* Ga5AlAs6 (gallium aluminum arsenide) [P3m1], [1-100] axis strained uniaxially by -0.8%: PBE volume 23.8 Å3/atom
* anti-CdI2-type silver oxide, ε_biax = +1.5% in the (0001) plane: PBEsol volume 13.8 Å3/atom [experiment: unstrained Ag2O (Pn-3m): volume 17.50 Å³/atom (diffraction)]
* Ba2TiVS6 (barium titanium vanadium sulfide) [P-3m1], ε_biax = +1.5% in the (0001) plane: PET-OMat-S (machine-learned potential) volume 23.3 Å3/atom
* GeSi2 [P3m1]: PET-OMat-S (machine-learned potential) volume 21.4 Å3/atom